At the AM05 level, AlAu5Mn (P4/mmm, No. 123) shows a density of states within about 0.4 eV of the Fermi level of 0.383 states/eV per atom and a largest spin moment on one atom of 4.053 μB.

When FeSr2O4 (I4/mmm) is measured, the ordered moment is 3.5 μB (for Fe, the largest in a cycloid that falls to 1.9 μB, at 1.8 K, by neutron diffraction, on a powder). According to DFT-PBEsol, Ruddlesden-Popper FeSr2O4 (parallel spins) has a density of states within about 0.4 eV of the Fermi level of 0.379 states/eV per atom, a spin polarisation near the Fermi level of -63.41 % and a largest spin moment on one atom of 2.609 μB.

Measurements on Te (P3121) at ambient pressure find a volume of 33.94 Å³/atom (diffraction). At the r2SCAN+D3(BJ) level, Te (R-3, No. 148) (1.5 GPa) shows a volume of 32.5 Å³/atom.

According to r2SCAN+D3(BJ), Kr (Fm-3m, No. 225) (4.5 GPa) (remark: doubtful) has a hole mass (harmonic mean over directions) of 1.111 m_e.

According to MACE-MPA-0 (machine-learned potential), B6P3NSb2 (P3m1, No. 156) has a volume of 12.8 Å³/atom.

At the DFT-HSE06 level, SnSiC4N8 (P-43m, No. 215) shows a calculated smallest direct gap of 5.232 eV.

At the DFT-HSE06 level, NiPt2Co3Pd2 (I-4m2, No. 119) (+1.5% (100) biaxial strain) shows a spin polarisation near the Fermi level of -17.03 % and a largest spin moment on one atom of 2.546 μB.

At the BEEF-vdW level, Co6MgAs4 (P-6m2, No. 187) shows a density of states within about 0.4 eV of the Fermi level of 0.732 states/eV per atom.

According to TASK, PbCO3 (Pmmn, No. 59) (4 GPa) has a mean electron mass of 1.36 m_e.

At the DFT-PBEsol level, Mo2NbS4 (C2/m, No. 12) shows an energy of formation of -0.91 eV/atom.

At the DFT-PBEsol level, Zn7Hf (Fm-3m, No. 225) shows a volume of 15.4 Å³/atom.

According to SCAN, CaO2 (I41/amd, No. 141) (remark: doubtful: it includes the strain energy of another functional's geometry) has an energy relative to the I4/mmm structure of 744.1 meV/atom.

Experiment gives unstrained WC (P-6m2) a volume of 10.32 Å³/atom (diffraction). At the DFT-PBEsol level, hexagonal WC (P-6m2) (-3% uniaxial strain along [11-20]) shows a volume of 10.1 Å³/atom.

According to AM05, InMn4Ti (F-43m, No. 216) (remark: doubtful) has a density of states within about 0.2 eV of the Fermi level of 1.535 states/eV per atom, a spin polarisation near the Fermi level of -24.26 % and a largest spin moment on one atom of 2.466 μB.

According to r2SCAN+D3(BJ), C16H20Te2 (P-1, No. 2) (remark: doubtful: two programs disagree under rVV10) has a mean electron mass of 2.02 m_e.

According to GAM, Li2HSbS4 (P1, No. 1) has an energy of formation of -0.53 eV/atom.

According to PBEsol+DMFT, NiCr3P4 (P-1, No. 2) (remark: not the ground state) has a calculated band gap of 0.00 eV.

As measured, unstrained PtCo (phase not stated) has a band gap of 0 eV (metallic, no gap). According to PBEsol+DMFT, L10 PtCo (P4/mmm, No. 123) (uniaxially strained by +0.5% along [001]) has a calculated band gap of 0.00 eV.

According to r2SCAN+rVV10, Zr2TiS5Se (Cm, No. 8) (-2.25% (001) biaxial strain) has a volume of 21.5 Å³/atom.

At the DFT-HSE06 level, La3Pt2N3P2 (I4/mmm) shows a volume of 17.0 Å³/atom.

At the mBEEF level, CdKRbO2 (I4mm, No. 107) (-1.5% (001) biaxial strain) shows a volume of 23.4 Å³/atom.

As measured, LaSn (Cmcm) has a = 4.763, b = 11.911, c = 4.409 Å (single crystal, single-crystal X-ray diffraction, on the paper's own axes). According to DFT-r2SCAN, LaSn (Cmcm) has a lattice constant a of 4.837 Å, a lattice constant b of 12.00 Å, a lattice constant c of 4.448 Å, a density of 6.625 g/cm³, a mean distance to the nearest neighbour of 3.186 Å and a shortest distance from La to its first shell of neighbours of 3.330 Å.

According to PET-OMat-S (machine-learned potential), Sn8PdCoLa4 (Cm, No. 8) has a lowest optical phonon at the zone centre (negative if imaginary) of 33.40 cm⁻¹.

According to DFT (LDA), Cu3NbSe3Te (R3m) has an energy of formation of -0.41 eV/atom.

According to DFT (LDA), GaCu2AuSc4 (R-3m, No. 166) has a density of states within about 0.2 eV of the Fermi level of 0.826 states/eV per atom.

At the rev-vdW-DF2 level, Te2O3F2 (P-1) shows a median energy of the optical transitions of 6.338 eV.

At the DFT (LDA) level, PtCdLa2O6 (R-3, No. 148) (uniaxially strained by +2.4% along [1-100], zero transverse strain) shows a calculated band gap of 1.65 eV.

According to DFT-PBEsol, NbNiGe (Pnma) (+1% biaxial strain in the (001) plane) has a density of states within about 0.4 eV of the Fermi level of 0.611 states/eV per atom, an energy relative to the unstrained cell of 2.762 meV/atom and a mean in-plane stress, positive in tension of 3.274 GPa.

According to DFT-PBEsol, HgAg3 (Pm-3m, No. 221) has a calculated band gap of 0.00 eV.

According to DFT-PBEsol, Mo2W3N5 (Cm, No. 8) has a volume of 10.0 Å³/atom.

According to CHGNet 0.3.0 (machine-learned potential), rock salt InN (Fm-3m, No. 225) (in the HfN lattice) has a shear modulus (Hill average) of 61.34 GPa, a Young's modulus (Hill average) of 173.4 GPa, an elastic constant C11 of 461.5 GPa, an elastic constant C12 of 268.3 GPa, an elastic constant C44 of 44.88 GPa and a Poisson's ratio (Hill average) of 0.413.

According to vdW-DF2, a 2D slab of ScGeBiTe4 (remark: doubtful) has an ionization energy of 6.20 eV.